crystal, space group, system, functional, remark, maximum zone-center phonon frequency (no LO-TO splitting) [1/cm], expt.
O8SiTiZr2, Cmmm, -, rigid-ion Morse (force field), without LO-TO splitting, 947, -
cubic Ag2O, -, 2 GPa, LDA, without LO-TO splitting, 623, "Ag2O (Pn-3m) at ambient pressure: highest zone-centre phonon 540 cm⁻¹ (powder, 300 K, far-infrared absorption)"
Ba2OTe, P3m1, 1.5 GPa, GGA-PBE, without LO-TO splitting, 323, -
RuNi2Si6, P-3m1, -, GGA-PBE, without LO-TO splitting, 379, -
N2NbZr, P-6m2, -, r²SCAN, without LO-TO splitting, 643, -
AuCu3-type LaPd3, -, -, GGA-PBEsol, without LO-TO splitting, 160, -
HfSSe, R3m, on the lattice of MoSSe, PBE+D3(BJ), without LO-TO splitting, 372, -
PbSiC2, P-4m2, on the lattice of SnSiC2, GGA-PBE, without LO-TO splitting, 726, -
BrCl2Na3, I4/mmm, "+3% (110) biaxial strain, out-of-plane dimension fixed", GGA-PBEsol, without LO-TO splitting, 189, -
B2NP, P-6m2, -, PBE+D3(BJ), without LO-TO splitting, 1349, -
Cd2Zn2S3Se, P3m1, -, GGA-PBEsol, without LO-TO splitting, 333, -
As2K4Zn, R-3m, -, GGA-PBEsol, without LO-TO splitting, 324, -
rhombohedral Ni3S2, -, -1.5% isotropic strain within the (0001) plane, MACE-MPA-0 (machine-learned potential), without LO-TO splitting, 298, unstrained Ni3S2 (R32): highest zone-centre phonon 351 cm⁻¹ (Raman)
Ta3Nb3Ga2, Pmm2, -, MACE-MPA-0 (machine-learned potential), without LO-TO splitting, 116, -
ClCs, P63/mmc, -, GGA-PBEsol, without LO-TO splitting, 108, "ClCs (Pm-3m): highest zone-centre phonon 101 cm⁻¹ (film, far-infrared transmission)"
As7Ga8P, P3m1, "-2.4% (0001) biaxial strain, out-of-plane dimension fixed", PET-MAD-S 1.6+D3(BJ) (machine-learned potential), without LO-TO splitting, 378, -
NiSe, P63mc, -, GGA-PBE, without LO-TO splitting, 260, -
Ag3GaO3, R32, -, SevenNet-0 (machine-learned potential), without LO-TO splitting, 640, -
Fe2NiPt, Pmmm, -, EAM (force field), without LO-TO splitting, 280, -
ClNaO6Sr2, Fm-3m, -, GGA-PBEsol, without LO-TO splitting, 695, -
damiaoite (In2Pt), -, "+2% (001) biaxial strain, out-of-plane dimension fixed", GGA-PBEsol, without LO-TO splitting, 132, -
BGaP2, P-4m2, -, optB88-vdW, without LO-TO splitting, 656, -
CaZn2As2, P-3m1, -, PET-MAD-S 1.6 (machine-learned potential), without LO-TO splitting, 211, -
Ga6N5P, P31m, -, GGA-PBEsol, without LO-TO splitting, 647, -
3C-CSi, -, uniaxially strained by -0.5% along [001], GGA-PBE, without LO-TO splitting, 777, "unstrained CSi (3C (zinc blende), F-43m): highest zone-centre phonon 797.5 cm⁻¹ (292 K, FTIR reflectance)"
rutile O2Ti, P42/mnm, -1.5% isotropic strain within the (100) plane, r²SCAN, without LO-TO splitting, 821, "unstrained O2Ti (rutile, P42/mnm): highest zone-centre phonon 826 cm⁻¹ (Raman-active B2g mode)"
rock-salt FNa, -, "+2% (111) biaxial strain, out-of-plane dimension fixed", GGA-PBE, without LO-TO splitting, 207, unstrained FNa (Fm-3m): highest zone-centre phonon 250.5 cm⁻¹
Ba2O6SbTa, Fm-3m, -, MACE-MPA-0 (machine-learned potential), without LO-TO splitting, 745, -
FeCoPdCu, Pmmm, -, SevenNet-l3i5 (machine-learned potential), doubtful: it relaxed to a cell whose proportions differ from the given one's by over 8%; without LO-TO splitting, 241, -
rhombohedral LaAlO3, R-3c, -, MACE-MPA-0 (machine-learned potential), without LO-TO splitting, 716, -
MgNaO4V, Cmcm, -, PET-OMat-S (machine-learned potential), without LO-TO splitting, 899, -
α′-Ag3In, Pm-3m, -, PET-OMat-S (machine-learned potential), without LO-TO splitting, 138, -